[DFT-r2SCAN] hexagonal Zr₆Ge₂Al (P6̄2m, no. 189): density of states within about 0.2 eV of the Fermi level = 0.980 states/eV per atom
[DFT-PBEsol] Sr2GeO4 (P21/m), at 2 GPa: theoretical band gap = 3.80 eV
[HISS] ScAgGa (P-6m2), -0.75% uniaxial strain along [1-100]: lowest optical phonon at the zone centre (negative if imaginary) = 96.36 cm⁻¹
[rigid-ion Morse (force field)] CaZn3O4 (P-4m2) (remark: without LO-TO splitting): highest zone-center phonon frequency = 640 cm⁻¹
[vdW-DF3-opt1] rhombohedral GaAl₃P₃As (R3m, no. 160): volume = 21.1 Å³ per atom
[DFT (LDA)] AgCuCdSnSeS3 (P1), +1.5% biaxial strain in the (010) plane: volume = 22.6 Å³ per atom
[DFT (LDA)] SnGeSi (P3m1): lowest optical phonon at the zone centre (negative if imaginary) = 47.93 cm⁻¹
[HISS] trigonal cesium yttrium mercury bromide (CsYHgBr₆) (P312, no. 149), at 1 GPa: theoretical smallest direct gap = 3.624 eV
[MACE-MPA-0 (machine-learned potential)] monoclinic Zr-Ni-Sn compound Zr₂NiSn (P2₁/m, no. 11): volume = 20.1 Å³ per atom
[DFT-r2SCAN] BaSrLuAsO6 (F-43m): mean electronic relative permittivity = 4.043, long-wavelength refractive index (mean over directions) = 2.011, birefringence (extraordinary less ordinary index) = 0.000
[DFT-HSE06] α-PbO2-type GeO2 (Pbcn): longest distance from Ge to its first shell of neighbours = 1.932 Å
[DFT-HSE06] orthorhombic Cd₃ZnTe₃S (Pmm2, no. 25): longest distance from S to its first shell of neighbours = 2.569 Å
[DFT-HSE06] tetragonal LiSbAs₂ (I4̄2d, no. 122): formation energy = -0.16 eV per atom
[DFT-r2SCAN] monoclinic In₂O₃ (diindium trioxide) (C2/m, no. 12) (remark: without LO-TO splitting): highest zone-center phonon frequency = 644 cm⁻¹ [observed: In2O3 (cubic bixbyite, Ia-3): highest zone-centre phonon 636.2 cm⁻¹ (single crystal, 10 K, Raman spectroscopy)]
[DFT-PBEsol] monoclinic tungsten aluminum gallium sulfide (W₂AlGaS₈) (Cm, no. 8), +6.75% shear strain between [010] and [100]: density of states within about 0.4 eV of the Fermi level = 0.199 states/eV per atom, energy relative to the unstrained cell = 12.03 meV/atom, shear stress = 3.128 GPa
[AM05] tetragonal platinum copper silicide (Pt₂CuSi) (P4/mmm, no. 123), on the lattice of Rh2CuSi: theoretical band gap = 0.00 eV
[Stillinger-Weber (force field)] trigonal Cd₃Zn₃SeTe₅ (P3m1, no. 156), +2% uniaxial strain along [0001]: energy relative to the unstrained cell = 2.500 meV/atom, uniaxial stress, positive in tension = 1.348 GPa
[MACE-MPA-0+D3(BJ) (machine-learned potential)] Mg2C3 (Pnnm): formation energy = 0.16 eV per atom [observed: formation enthalpy 79.5 kJ/mol (298 K)]
[SCAN+rVV10] monoclinic NbP₂ (niobium diphosphide) (C2/m, no. 12), +1% biaxial strain in the (001) plane: energy relative to the unstrained cell = 2.801 meV/atom, mean in-plane stress, positive in tension = 3.200 GPa
[PBEsol+DMFT] NbPdSi (I4mm): largest lasting moment of a d shell in the paramagnet = 0.120 μB, largest instantaneous moment of a d shell = 1.732 μB, mass enhancement of the quasiparticles = 1.096
[MACE-MPA-0 (machine-learned potential)] cubic barium iridium zinc oxide (Ba₂IrZnO₆) (Fm3̄m, no. 225), at 12 GPa (remark: not the ground state): lowest optical phonon at the zone centre (negative if imaginary) = 110.2 cm⁻¹
[DFT-r2SCAN] orthorhombic Mo-Cu compound MoCu₃ (Pmmm, no. 47): density = 9.433 g/cm³, mean distance to the nearest neighbour = 2.499 Å, lattice constant a = 2.499 Å, lattice constant b = 3.699 Å, lattice constant c = 5.458 Å, mean distance from the Cu site to its 12 nearest neighbours = 2.607 Å
[PET-OMAD-S (machine-learned potential)] tetragonal CdHg₂SeTe₂ (I4̄m2, no. 119): shear modulus (Hill average) = 13.29 GPa, Young's modulus (Hill average) = 36.14 GPa, elastic constant C11 = 66.75 GPa, elastic constant C12 = 25.12 GPa, elastic constant C13 = 37.92 GPa, elastic constant C33 = 51.90 GPa
[DFT-r2SCAN] rhombohedral Ag-Pd-Sn compound Ag₂Pd₃Sn₂ (R3m, no. 160): resistivity at 300 K = 10.6 μΩ cm